[GGA-PBEsol] LaYCo2Ni6B2 [P6/mmm], compare: mixture: PBEsol equilibrium volume = 12.26 Å³ per atom, E_form at the PBEsol level = -0.391 eV atom⁻¹, PBEsol max. site moment = 1.24 Bohr magnetons
[GGA-PBEsol] Hf2W3Tc2Zn [P4/mmm], compare: mixture: PBEsol equilibrium volume = 16.18 Å³ per atom, E_form at the PBEsol level = -0.181 eV atom⁻¹
[GGA-PBEsol] CsRbAu2 [R-3m], compare: mixture: PBEsol equilibrium volume = 42.66 Å³ per atom, E_form at the PBEsol level = -0.070 eV atom⁻¹
[GGA-PBEsol] CuNiF7 [P-1], compare: mixture: PBEsol equilibrium volume = 13.36 Å³ per atom, E_form at the PBEsol level = -1.294 eV atom⁻¹, PBEsol max. site moment = 0.93 Bohr magnetons
[GGA-PBEsol] Fe2Be17 [R-3m], compare: mixture: PBEsol equilibrium volume = 7.98 Å³ per atom, E_form at the PBEsol level = -0.108 eV atom⁻¹, PBEsol max. site moment = 0.00 Bohr magnetons
[GGA-PBEsol] CaSO4 [P-6], compare: structure: PBEsol equilibrium volume = 12.14 Å³ per atom, E_form at the PBEsol level = -1.839 eV atom⁻¹ [lab value: CaSO4 (Cmcm): volume = 12.73 Å³/atom (diffraction), formation enthalpy = -1434 kJ/mol (high-temperature oxide melt solution calorimetry)]
[GGA-PBEsol] w-BN [P63mc], compare: structure: PBEsol equilibrium volume = 5.88 Å³ per atom, E_form at the PBEsol level = -1.331 eV atom⁻¹ [lab value: formation enthalpy = -263.2 kJ/mol (powder, 298.15 K, fluorine bomb calorimetry); BN (F-43m): volume = 5.91 Å³/atom (diffraction)]
[GGA-PBEsol] Cu3CdAs4 [I-42m], compare: mixture: PBEsol equilibrium volume = 20.76 Å³ per atom, E_form at the PBEsol level = 0.273 eV atom⁻¹
[GGA-PBEsol] PrCo2As2 [I4/mmm], compare: mixture (remark: 4f levels left out): PBEsol equilibrium volume = 16.22 Å³ per atom, E_form at the PBEsol level = -0.770 eV atom⁻¹
[GGA-PBEsol] Cu8Si [Fm-3m], compare: mixture: PBEsol equilibrium volume = 11.51 Å³ per atom, E_form at the PBEsol level = -0.038 eV atom⁻¹
[GGA-PBEsol] Fe7CoAlSn [R3m], compare: mixture: PBEsol equilibrium volume = 11.82 Å³ per atom, E_form at the PBEsol level = -0.048 eV atom⁻¹, PBEsol max. site moment = 2.53 Bohr magnetons
[GGA-PBEsol] Co9Al [P4/m], compare: mixture: PBEsol equilibrium volume = 10.64 Å³ per atom, E_form at the PBEsol level = -0.075 eV atom⁻¹, PBEsol max. site moment = 1.57 Bohr magnetons
[GGA-PBEsol] Ni2Be3B [P63/mmc], compare: mixture: PBEsol equilibrium volume = 7.73 Å³ per atom, E_form at the PBEsol level = -0.326 eV atom⁻¹
[GGA-PBEsol] NaCl-type HfC, compare: elements: PBEsol equilibrium volume = 12.22 Å³ per atom, E_form at the PBEsol level = -0.995 eV atom⁻¹ [lab value: formation enthalpy = -230.3 kJ/mol (B1, 298 K)]
[GGA-PBEsol] Li3WO4(OH) [P-1], compare: mixture: PBEsol equilibrium volume = 9.07 Å³ per atom, E_form at the PBEsol level = -2.079 eV atom⁻¹